{"formula": "almandine garnet Fe₃Al₂Si₃O₁₂", "xc": "DFT (PBEsol)", "C33 [GPa]": 278, "C44 [GPa]": 66.5, "C66 [GPa]": 66.5, "measured": "C44 94.4 GPa (almandine garnet, single crystal, 293 K, natural garnet)"}
{"formula": "CaZnOS", "sg": "P63mc", "xc": "rVV10", "formation energy per atom [eV atom⁻¹]": -2.01}
{"formula": "rhombohedral Sb₂Te₃", "sg": "R-3m", "xc": "revPBE+D3", "mean atomic volume [Å³ per atom]": 30.6, "measured": "volume 31.24 Å³/atom (diffraction)"}
{"formula": "sanmartinite (ZnWO₄)", "xc": "PBE+D3", "polycrystalline shear modulus G [GPa]": 50.1, "isotropic Young's modulus [GPa]": 135, "effective isotropic Poisson ratio": 0.346, "C11 [GPa]": 221, "C12 [GPa]": 101, "C13 [GPa]": 114}
{"formula": "rock-salt RbF", "sg": "Fm-3m", "xc": "r2SCAN meta-GGA", "shear wave velocity [km s⁻¹]": 1.94, "Debye temperature T_D [K]": 223, "measured": "transverse speed of sound 1.82 km/s (rock salt, polycrystal), Debye temperature 216 K (NaCl structure, 298 K, from Debye-Waller factors, X-ray/neutron diffraction or Mossbauer)"}
{"formula": "rhombohedral B₄C", "xc": "HSE06+D3", "calculated bandgap energy [eV]": 2.51, "measured": "band gap 2.09 eV (boron carbide, exact stoichiometry not stated; later revised value)"}
{"formula": "LiCrGe₂O₆", "sg": "P2₁/c", "xc": "B3LYP", "mean atomic volume [Å³ per atom]": 11.2, "measured": "volume 10.79 Å³/atom (295 K, diffraction)"}
{"formula": "KI", "sg": "Fm-3m", "xc": "PBE0", "Debye temperature T_D [K]": 130, "measured": "Debye temperature 131 K (single crystal)"}
{"formula": "NdPO₄", "sg": "P2₁/c", "xc": "r²SCANh", "mean atomic volume [Å³ per atom]": 12.2, "measured": "volume 12.14 Å³/atom (diffraction)"}
{"formula": "CeRu₂Si₂", "sg": "I4/mmm", "xc": "rVV10", "bulk modulus B_0 [GPa]": 141}
{"formula": "Dy₃Ga₅O₁₂ garnet", "xc": "HSE06 hybrid DFT", "remark": "4f levels left out", "calculated minimum direct energy gap [eV]": 5.29}
{"formula": "inverse spinel CuFe2O4", "sg": "Imma", "xc": "DFT (PBE)", "lattice constant a [Å]": 5.758, "unit-cell edge length b [Å]": 5.782, "c-axis lattice parameter [Å]": 8.977}